Crystal & Symmetry & measured & Theory & Remark & Mean atomic volume [A^3/atom] \\
\hline
ordered Y$_{2}$Si$_{1.5}$Ge$_{1.5}$ & #8 & - & PBEsol & - & 20.3 \\
Sr$_{5}$Si$_{4}$ & #12 & - & PBEsol & - & 28.4 \\
Zr$_{3}$VO & #63 & - & PBEsol & - & 16.6 \\
AgAlO2 & P63/mmc & volume = 11.09 Å³/atom (diffraction) & HSE06 & - & 11.0 \\
PrNi$_{2}$In & #51 & - & PBEsol & - & 17.7 \\
Pt$_{4}$Ni$_{5}$ & #139 & - & r2SCAN & - & 12.9 \\
IrCu & #70 & - & PBEsol & - & 12.8 \\
Sc$_{2}$Cu$_{2}$Sn & #127 & - & N12 & - & 17.5 \\
NaAuC$_{2}$ & #123 & - & LDA & - & 16.7 \\
Rh$_{2}$Pt$_{4}$In$_{3}$Sn$_{5}$ & #6 & - & HSE06 & - & 20.6 \\
HfU$_{3}$N$_{4}$ & #221 & - & LDA & - & 13.0 \\
ScHf$_{4}$Rh$_{5}$ & #123 & - & PBEsol & - & 16.8 \\
Na3FeSiCO7 & P21/m & - & PBEsol & not the ground state & 11.6 \\
FeCo$_{2}$B & #62 & - & r2SCAN & - & 9.5 \\
ScInTe$_{2}$ & #166 & - & PET-MAD-S 1.6 (machine-learned potential) & - & 30.3 \\
Cs$_{2}$ScInO$_{4}$ & #10 & - & HSE06 & - & 16.6 \\